[rSCAN] PbSiC3 [#160], lattice parameters set to GeSiC3 values: density of states within about 0.2 eV of the Fermi level = 0.168 states/eV per atom
[HSE06] Cu2AlInO4 (copper aluminum indium oxide) [#166]: energy of formation = -1.59 eV/atom
[MACE-MPA-0 (machine-learned potential)] Ag2CuSiTe4 [I-42m]: lowest optical phonon at the zone centre (negative if imaginary) = 44.25 cm⁻¹
[HSE12s] V5Se2S2 [#12], +1.2% (001) biaxial strain: density of states within about 0.2 eV of the Fermi level = 0.407 states/eV per atom, energy relative to the unstrained cell = 3.702 meV/atom, mean in-plane stress, positive in tension = 3.266 GPa
[DD-PBE0] FrRb2Ag3Sb2 (francium rubidium silver antimonide) [#166]: calculated band gap = 1.65 eV
[SevenNet-l3i5 (machine-learned potential)] In7N3Sb2As2 [#1]: shear modulus (Hill average) = 17.02 GPa, Young's modulus (Hill average) = 45.99 GPa, Poisson's ratio (Hill average) = 0.351, longitudinal speed of sound in a polycrystal = 3.501 km/s, transverse speed of sound in a polycrystal = 1.677 km/s, elastic Debye temperature = 193.9 K
[PBEsol] PtNi3Ge4 [Pm], +1.5% uniaxial strain along [010]: density of states within about 0.2 eV of the Fermi level = 0.317 states/eV per atom, energy relative to the unstrained cell = 1.072 meV/atom, uniaxial stress, positive in tension = 1.585 GPa
[r2SCAN] BaRuGeO6 [#149]: net moment = 0.22 μB/atom
[r2SCAN+D3(BJ)] C10H6Te2 [#2], -1.2% (001) biaxial strain: mean electron mass = 1.62 m_e
[SevenNet-0 (machine-learned potential)] intermetallic MnCo2Pb [#225], +0.75% [001] uniaxial strain: volume = 14.3 Å³/atom
[HSE06] intermetallic Ru2Ir3Ag3 [#25], lattice parameters set to Ru2Co3Ag3 values: calculated band gap = 0.00 eV
[PBEsol] Cs2ThCl6 (cesium thorium chloride) [#225]: energy of formation = -2.20 eV/atom; vs expt.: Cs2ThCl6 (P-3m1): formation enthalpy -2128 kJ/mol (298 K, solution calorimetry in hydrochloric acid)
[optB88-vdW] PdO2F5 [#1], pressure: 0.5 GPa: density of states within about 0.2 eV of the Fermi level = 0.681 states/eV per atom
[r2SCAN] Ge2Si7C [Imm2]: volume = 18.5 Å³/atom
[PBEsol] K2S3 (potassium sulfide) [#36]: lowest optical phonon at the zone centre (negative if imaginary) = 62.32 cm⁻¹, mean electronic relative permittivity = 4.386, long-wavelength refractive index (mean over directions) = 2.094
[HSE12] C6H3F3 [C2/c], at 4.5 GPa: mean electron mass = 2.66 m_e
[LDA] C18H12AuS12 [P-1] (remark: doubtful: it includes the strain energy of another functional's geometry): energy of formation = 0.10 eV/atom
[LDA] NiAs-type BaO [P63/mmc], -1.6% biaxial strain in the (11-20) plane: median energy of the optical transitions = 7.212 eV, energy relative to the unstrained cell = 4.452 meV/atom, mean in-plane stress, positive in tension = -2.279 GPa
[r2SCAN] ZrTi2N3 (zirconium titanium nitride) [#139], -0.75% [110] uniaxial strain: lattice constant a = 3.093 Å, lattice constant c = 13.15 Å, density = 6.045 g/cm³, mean distance to the nearest neighbour = 2.098 Å, shortest distance from Zr to its first shell of neighbours = 2.177 Å, longest distance from Zr to its first shell of neighbours = 2.228 Å
[PBEsol] intermetallic Cr8Ru [#139]: density of states within about 0.2 eV of the Fermi level = 0.986 states/eV per atom
[r2SCAN+D3(BJ)] Y5Te7 (yttrium telluride) [#12] (remark: doubtful: it includes the strain energy of another functional's geometry): energy of formation = -1.67 eV/atom
[r2SCAN] GaVSe4 [P21212] (remark: doubtful): volume = 21.0 Å³/atom
[AK13] C3H7PO2 [P-1]: calculated band gap = 4.71 eV
[HSE06] fergusonite GdNbO4, +1% [010] uniaxial strain (remark: doubtful: the k-points may have missed a band edge, or a crossing of bands): calculated band gap = 5.16 eV; vs expt.: GdNbO4 (C2/c): optical gap 4.93 eV (from a fit that allows for excitons, at an unstated temperature, by diffuse reflectance, on a powder)